With r2SCAN meta-GGA, we obtain for InMnSn (#129) a net magnetization of 1.25 μ_B/atom. With rVV10, we obtain for MoN2F4 (#2) (ε_[100] = -0.8%, uniaxial) a net magnetization of 0.29 μ_B/atom. With MN15-L, we obtain for NbIrTiAl (F-43m) (on the lattice of NbIrCuAl) a net magnetization of 0.75 μ_B/atom. With DFT (PBEsol), we obtain for GdAu2Si2 (#139) a net magnetization of 1.38 μ_B/atom. Calculations on NbMoSeTe3 (#156) with rVV10 (remark: doubtful: two programs disagree under rVV10) yield a net magnetization of 0.09 μ_B/atom. Calculations on CuAgCoBr4 (#82) (ε_[110] = +3%, uniaxial) with PBEsol+SOC yield a net magnetization of 0.43 μ_B/atom. Calculations on Mn2CoGa (#99) (constrained to the Mn2CoAl lattice) with HSE06 hybrid DFT (remark: doubtful: it relaxed to a cell whose proportions differ from the given one's by over 8%) yield a net magnetization of 2.52 μ_B/atom. Measurements on unstrained Mn2CoGa (F-43m) find a saturation moment per atom of 0.525 μB (5 K, magnetometry). Calculations on VPdGe (#189) with HSE06 hybrid DFT (remark: not the ground state) yield a net magnetization of 0.79 μ_B/atom. Calculations on Fr2MoAgCl6 (#225) (constrained to the Fr2MoAgBr6 lattice) with r2SCAN meta-GGA yield a net magnetization of 0.30 μ_B/atom. Calculations on TiFeNiAl (#216) with DFT-LDA yield a net magnetization of 0.00 μ_B/atom. With HSE06 hybrid DFT, we obtain for Zr5VAu2 (P-4m2) (remark: not the ground state) a net magnetization of 0.21 μ_B/atom. With LDA (VWN), we obtain for 1T-VS2 (#164) (+1.12% [11-20]/[0001] shear strain) a net magnetization of 0.00 μ_B/atom. With DFT-LDA, we obtain for Pt8NiPd (#83) (biaxially strained by +1.6% in the (001) plane) a net magnetization of 0.15 μ_B/atom. Calculations on L10 IrMn (+1.8% [110]/[001] shear strain) with DFT-LDA yield a net magnetization of 0.00 μ_B/atom. With vdW-DF2, we obtain for MnCoNi4 (#25) (pressurized to 10 GPa) a net magnetization of 1.04 μ_B/atom. With TM, we obtain for MoPt3 (#221) a net magnetization of 0.47 μ_B/atom. With PBEsol+SOC, we obtain for Cu2CdVS2Se2 (Fmm2) a net magnetization of 0.13 μ_B/atom. Calculations on Cu3CeBi2 (#164) with HSE06 hybrid DFT yield a net magnetization of 0.19 μ_B/atom. With r²SCAN+SOC, we obtain for FeRhSi2 (#123) (constrained to the FeCoSi2 lattice) a net magnetization of 0.26 μ_B/atom. Calculations on Mn6InGaC2 (#225) (ε_[001] = -1%, uniaxial) with HISS yield a net magnetization of 2.40 μ_B/atom. Calculations on MnZnSn (#129) with DFT (PBEsol) (remark: not the ground state) yield a net magnetization of 0.73 μ_B/atom. Calculations on MnFeCoSn (#47) with r2SCAN meta-GGA yield a net magnetization of 1.92 μ_B/atom. In the lab, MnFeCoSn (alloy, F-43m) shows a saturation moment per atom of 1.01 μB (SQUID magnetometry). Calculations on MgCoO2 (#123) with r²SCAN+rVV10 (remark: not the ground state; doubtful: the run may have ended in a false, metastable or unconverged electronic or spin state) yield a net magnetization of 0.70 μ_B/atom. Calculations on NiSn (#194) (constrained to the PtSn lattice) with HSE06 hybrid DFT yield a net magnetization of 0.08 μ_B/atom.